Calculated properties

Calculations on YMoON2 (P1) with DFT-r2SCAN yield a mean atomic volume of 11.9 Å³/atom. With DFT-r2SCAN, we obtain for SrRh2Zn3 (P6/mmm, No. 191) a mean atomic volume of 17.8 Å³/atom. With r2SCAN+rVV10, we obtain for KTl2SnBr6 (P21/c, No. 14) a mean atomic volume of 33.9 Å³/atom. With r2SCAN+rVV10, we obtain for La4GeBiN (Cmcm, No. 63) a mean atomic volume of 29.0 Å³/atom. Calculations on Zr3TiAs2P2 (P3m1, No. 156) with DFT-r2SCAN yield a mean atomic volume of 18.7 Å³/atom. Calculations on Mg4Ir2B3 (C2/m, No. 12) with DFT-r2SCAN yield a mean atomic volume of 14.2 Å³/atom. Calculations on Sc5TiZn6 (Cmmm, No. 65) with DFT-r2SCAN yield a mean atomic volume of 18.0 Å³/atom. Calculations on RbAsTe2 (P1, No. 1) with r2SCAN+rVV10 yield a mean atomic volume of 37.3 Å³/atom. Calculations on Cs2VO4H (Cmc21, No. 36) with DFT-r2SCAN yield a mean atomic volume of 21.5 Å³/atom. With DFT-r2SCAN, we obtain for Y2ScZn3 (P4/mmm) a mean atomic volume of 21.2 Å³/atom. Calculations on SrZnPoO (P63mc, No. 186) with DFT-r2SCAN yield a mean atomic volume of 24.7 Å³/atom. Calculations on Hg5I2 (C2/m) with r2SCAN+rVV10 yield a mean atomic volume of 31.2 Å³/atom. With DFT-r2SCAN, we obtain for Ag4AuAl (Cmmm, No. 65) a mean atomic volume of 16.9 Å³/atom. With r2SCAN+U, we obtain for LiMn3(HPO4)2(PO4) (C2/c, No. 15) a mean atomic volume of 10.7 Å³/atom. Calculations on HfV4Mn5 (P4/mmm, No. 123) with DFT-r2SCAN yield a mean atomic volume of 14.3 Å³/atom. Calculations on Ba5PtAu2O (Cmc21) with DFT-r2SCAN yield a mean atomic volume of 34.7 Å³/atom. With r2SCAN+rVV10, we obtain for RbAgTcCl6 (P-31c, No. 163) a mean atomic volume of 29.7 Å³/atom. With r2SCAN+rVV10, we obtain for NpH2Br8 (C2/m, No. 12) a mean atomic volume of 29.9 Å³/atom. Calculations on K4LiPu3O8 (R-3m, No. 166) with DFT-r2SCAN yield a mean atomic volume of 16.4 Å³/atom. With DFT-r2SCAN, we obtain for Ta2ZnAl (Amm2, No. 38) a mean atomic volume of 16.2 Å³/atom. With DFT-r2SCAN, we obtain for Sc6Ge2SiTe3 (C2/m, No. 12) a mean atomic volume of 23.3 Å³/atom. Calculations on Fr4CaMg3F12 (R-3m, No. 166) with DFT-r2SCAN yield a mean atomic volume of 17.4 Å³/atom. Calculations on BaPdAgGe2 (I-4m2, No. 119) with DFT-r2SCAN yield a mean atomic volume of 22.0 Å³/atom. With DFT-r2SCAN, we obtain for EuPdTeO6 (P312) a mean atomic volume of 13.5 Å³/atom. With DFT-r2SCAN, we obtain for Hf2MnCo3 (P63/mmc) a mean atomic volume of 14.0 Å³/atom. With DFT-r2SCAN, we obtain for Ni4Pd5Cu (P4/mmm, No. 123) a mean atomic volume of 13.0 Å³/atom. With r2SCAN+U+rVV10, we obtain for Cs3K3MnBr8 (R-3m) a mean atomic volume of 41.0 Å³/atom. With r2SCAN+rVV10, we obtain for Cs3La2PaSe6 (C2/m, No. 12) a mean atomic volume of 34.7 Å³/atom. With DFT-r2SCAN, we obtain for tantalum digermanide (P4/nmm, No. 129) a mean atomic volume of 16.9 Å³/atom. In the lab, TaGe2 (P6222) shows a volume of 15.79 Å³/atom (diffraction). Calculations on La3TeO6Cl3 (P63/m, No. 176) with DFT-r2SCAN yield a mean atomic volume of 16.5 Å³/atom. With DFT-r2SCAN, we obtain for V2WMo5 (I4/mmm, No. 139) a mean atomic volume of 15.1 Å³/atom. With r2SCAN+U, we obtain for LiCuSbO4 (Imma) a mean atomic volume of 11.4 Å³/atom.